| compound | space group | case | functional | remark | result | observed |
|---|---|---|---|---|---|---|
| LiNa2CuSe2 | P-6m2 | - | PBEsol | - | average volume per atom 19.6 Å^3/atom | - |
| CsCl-type MgPd | Pm-3m | +3% uniaxial strain along [001] | EAM (force field) | - | average volume per atom 17.9 Å^3/atom | unstrained MgPd (Pm-3m): volume 15.19 Å³/atom (diffraction) |
| orthorhombic germanium(II) sulfide | - | +3% (100) biaxial strain, out-of-plane dimension fixed | LDA | - | strain energy 12.93 meV atom⁻¹; mean in-plane stress (negative in compression) 3.318 GPa | - |
| monoclinic HfSi5C6 | Pm | - | GFN1-xTB (tight binding) | doubtful | hole effective mass m_h* harmonically averaged over directions 4.338 m0 | - |
| orthorhombic HfNiSi2 | Pmn2_1 | (001) biaxial strain, ε = +1.5% | CHGNet 0.3.0 (machine-learned potential) | - | strain energy 3.023 meV atom⁻¹; mean in-plane stress (negative in compression) 2.098 GPa | - |
| tetragonal Al3PAs2 | I-4m2 | uniaxially strained by -2.25% along [100] | GW (G0W0@PBE) | - | theoretical energy gap 1.96 eV | - |
| hexagonal VWSe4 | P-6m2 | - | PBE+D3(BJ) | - | DOS within ~0.2 eV of E_F 0.275 states/eV per atom; electron spin polarization in an energy window around E_F -34.35 %; largest atomic spin magnetic moment 0.842 μB | - |
| orthorhombic Si2GeSn | Pmm2 | uniaxially strained by +3% along [001] | PBE0 | - | theoretical energy gap 1.13 eV | - |
| CdI2-type palladium ditelluride | - | at a pressure of 8 GPa | PBE | - | DOS within ~0.2 eV of E_F 0.451 states/eV per atom; average Fermi velocity 7.222 10⁵ m/s | - |
| AgCuCd | Imma | -1.5% uniaxial strain along [001] | PET-OMat-S (machine-learned potential) | - | average volume per atom 17.4 Å^3/atom | - |
| orthorhombic Pb5SSe4 | Immm | - | PET-MAD-S 1.6 (machine-learned potential) | - | average volume per atom 29.0 Å^3/atom | - |
| AlB2-type hafnium diboride | P6/mmm | uniaxially strained by +1.5% along [0001] | r2SCAN | - | lowest ω_opt(Γ) (< 0 if imaginary) 435.5 1/cm | - |
| HfWGe2Si2 | C2 | - | RPBE | doubtful: it includes the strain energy of another functional's geometry | formation enthalpy -0.16 eV atom⁻¹ | - |
| normal spinel cobalt gallate | - | - | PBEsol | - | largest atomic spin magnetic moment 2.446 μB | - |
| orthorhombic ZrTa2WC4 | Cmmm | - | WC | - | theoretical energy gap 0.00 eV | - |
| TaTiSi2 | Cmmm | - | PET-OMAD-S (machine-learned potential) | without LO-TO splitting | maximum zone-center phonon frequency (no LO-TO splitting) 388 1/cm | - |
| orthorhombic Ca3FeCu2Pb3 | Imm2 | - | PBE | - | largest atomic spin magnetic moment 2.710 μB | - |
| trigonal SnSi3C2Ge2 | P3m1 | - | GFN1-xTB (tight binding) | - | DOS within ~0.2 eV of E_F 0.268 states/eV per atom | - |
| trigonal Ge2Ga2Te5 | P-3m1 | lattice fixed to that of Ge2Sc2Te5 | rVV10 | - | DOS within ~0.2 eV of E_F 0.442 states/eV per atom | - |
| B19 TiPd | Pmma | +4.5% uniaxial strain along [010], other dimensions held | PBE | without LO-TO splitting | maximum zone-center phonon frequency (no LO-TO splitting) 204 1/cm | - |
| orthorhombic GeZrO3 | Amm2 | - | r2SCAN | doubtful: it includes the strain energy of another functional's geometry | formation enthalpy -2.49 eV atom⁻¹ | - |
| monoclinic WMo2VTe8 | Pm | - | PBE+D3(BJ) | - | minimum first-shell coordination distance d_min of Te 2.657 angstrom; distance from tellurium to the furthest atom in its first coordination sphere 2.813 angstrom | - |
| Fe5Co3Pt2 | P4/mmm | on the lattice of Fe5Co3Ni2 | WC | - | DOS within ~0.2 eV of E_F 0.963 states/eV per atom; electron spin polarization in an energy window around E_F -45.33 %; largest atomic spin magnetic moment 2.682 μB | - |
| Cs2HgInBr6 | Fm-3m | at 1.5 GPa | PBE | - | DOS within ~0.2 eV of E_F 0.099 states/eV per atom | - |